{"compound": "AlGa5NP5", "space_group": "Pm", "system": "neutral point defect Li_i, 24-atom cell, μi = μi(pure element)", "method": "r2SCAN+D3(BJ)", "defect formation enthalpy ΔHf [eV]": 0.12}
{"compound": "NbTaCN", "space_group": "P3m1", "system": "point defect Pb_Ta (next to 6 C), on 1 of 12 sublattice sites", "method": "PBEsol", "energy of substitution [eV]": 8.49}
{"compound": "Ga3BN3P", "space_group": "P3m1", "system": "(11-20) surface, 4.8 Å film", "method": "vdW-DF2", "calculated direct band gap [eV]": 1.062}
{"compound": "NaNbS6", "space_group": "Cc", "system": "Cl substituting for S (site 1 of 6), 1 in 24", "method": "PBEsol", "total spin magnetic moment of the cell [μ_B]": 1, "maximum local spin moment [μ_B]": 0.339}
{"compound": "Sc5GeSe5", "space_group": "C2/m", "system": "(100) slab, film thickness 17.1 Å", "method": "HSE06", "electron work function [eV]": 3.57}
{"compound": "TiPdSi", "space_group": "Pnma", "system": "Mn substituting for Ti, 25% Mn", "method": "MS0", "remark": "doubtful: the moment doesn't fit the electron count, so bands are partly filled on this k-mesh", "total spin magnetic moment of the cell [μ_B]": 3.552, "maximum local spin moment [μ_B]": 3.825}
{"compound": "CaNaP", "space_group": "F-43m", "system": "(110) slab, film thickness 14.2 Å", "method": "optB88-vdW", "remark": "doubtful: it includes the strain energy of another functional's geometry", "surface energy [J/m²]": 0.73}
{"compound": "LaOH", "space_group": "R-3m", "system": "neutral point defect V_La, supercell of 24 atoms", "method": "r2SCAN", "total spin magnetic moment of the cell [μ_B]": 1, "maximum local spin moment [μ_B]": 0.062}
{"compound": "HfAl", "system": "(110) film, about 12 Å thick", "method": "PBEsol", "electron work function [eV]": 3.30}
{"compound": "CoBaO3", "space_group": "Cmcm", "system": "(100) slab, film thickness 8.5 Å", "method": "r2SCAN", "remark": "doubtful: the smearing may have much effect on the result", "total magnetic moment per atom [μB/atom]": 0.59}
{"compound": "CaMgGa3", "space_group": "I-4m2", "system": "(100) surface, 8.5 Å film", "method": "AM05", "remark": "doubtful: it includes the strain energy of another functional's geometry", "surface energy [J/m²]": 0.95}
{"compound": "ZnRh3La2Ge4", "space_group": "P-4m2", "method": "HSE06", "DOS near EF (about ±0.4 eV) [states/eV per atom]": 0.476}
{"compound": "Ni3Sb2As2", "space_group": "P2_1/c", "system": "(010) slab, film thickness 9.5 Å", "method": "HISS", "remark": "doubtful: it includes the strain energy of another functional's geometry", "surface energy [J/m²]": 0.83}
{"compound": "In6Zr", "space_group": "Fm-3m", "system": "point defect Mg_In, on 1 of 24 sublattice sites", "method": "r2SCAN", "energy of substitution [eV]": -0.38}
{"compound": "AlGa2Sc2N5", "space_group": "C2/m", "system": "neutral point defect Al_Sc, supercell of 30 atoms", "method": "HSE06", "mean radial displacement of the defect's first coordination shell (positive outward) [angstrom]": -0.087, "maximum host-atom displacement [angstrom]": 0.111}
{"compound": "ZnTe", "space_group": "F-43m", "system": "Rh substituting for Zn, 1 in 16", "measured": "undoped ZnTe (F-43m): band gap = 2.26 eV", "method": "HSE06", "remark": "doubtful", "calculated widest DOS gap near the Fermi level EF [eV]": 1.141}
{"compound": "L10 AuCu", "space_group": "P4/mmm", "method": "r2SCAN+rVV10", "DOS near EF (about ±0.4 eV) [states/eV per atom]": 0.280}
{"compound": "MnCuCs2I6", "space_group": "I4/mmm", "method": "PBEsol", "E_f [eV/atom]": -0.96}
{"compound": "Ir3CoCe2B4C2", "space_group": "C222", "method": "r2SCAN", "E_f [eV/atom]": -0.64}
{"compound": "InAg2Y3", "space_group": "P4/mmm", "system": "(110) slab, film thickness 7.6 Å", "method": "r2SCAN+SOC", "electron work function [eV]": 3.47}
{"compound": "Hg2Cd2SSe3", "space_group": "P3m1", "system": "neutral point defect V_S, 32-atom cell, μi = μi(pure element)", "method": "PBEsol", "defect formation enthalpy ΔHf [eV]": 1.68}
{"compound": "Sn4AgAuPd2", "space_group": "P2/m", "method": "r2SCAN", "unit cell dimension a [angstrom]": 5.633, "b lattice parameter [angstrom]": 4.199, "unit-cell edge length c [angstrom]": 7.234}
{"compound": "ZrHf2Se6", "space_group": "C2/m", "system": "two-dimensional (2D) nanosheet, 2-layer stack", "method": "HSE06@PBE", "CBM depth below vacuum [eV]": 4.67}
{"compound": "Sn4CuTi", "space_group": "P4/mcc", "method": "r2SCAN+SOC", "DOS near EF (about ±0.4 eV) [states/eV per atom]": 0.600}
{"compound": "BiLaO2Te", "space_group": "Fmm2", "method": "r2SCAN", "volume [Å³/atom]": 21.3}
{"compound": "Al3Fe8Sc", "space_group": "P3m1", "system": "neutral point defect Sc_Al (next to 3 Al, 12 Fe and 1 Sc), supercell of 36 atoms", "method": "PBEsol+DMFT", "maximum long-time d-shell magnetic moment in the paramagnetic phase [μ_B]": 1.211, "largest instantaneous d-electron local moment [μ_B]": 2.104}
{"compound": "Ag2AsS3", "space_group": "Imm2", "method": "LDA", "remark": "doubtful", "DOS near EF (about ±0.2 eV) [states/eV per atom]": 0.448}
{"compound": "Au2CaGe2", "space_group": "I4/mmm", "system": "neutral point defect H_i, 25-atom cell, μi = μi(pure element)", "method": "PET-OMAD-S (machine-learned potential)", "defect formation enthalpy ΔHf [eV]": 0.50}
{"compound": "CuMnZr2", "space_group": "P4/mmm", "system": "(110) slab, film thickness 9.0 Å", "method": "PBEsol", "DOS near EF (about ±0.2 eV) [states/eV per atom]": 1.083}
{"compound": "ZnLi4N2", "space_group": "R-3m", "system": "(11-20) slab, film thickness 3.6 Å", "method": "HSE06", "surface energy [J/m²]": 0.70}
{"compound": "Ni5Ti3", "space_group": "P4/mmm", "method": "SevenNet-l3i5 (machine-learned potential)", "modulus of rigidity (Hill average) [GPa]": 44.06, "Young's modulus (Voigt–Reuss–Hill average) [GPa]": 122.6, "elastic constant C11 [GPa]": 212.3, "elastic constant C12 [GPa]": 182.5, "elastic constant C13 [GPa]": 153.3, "elastic constant C33 [GPa]": 299.9}
{"compound": "GeCr2VSe4S2", "space_group": "P1", "method": "r2SCAN", "remark": "doubtful: it includes the strain energy of another functional's geometry", "E_mix (ref. GeCr2VSe6 and GeCr2VS6, both R3) [meV atom⁻¹]": 15.39}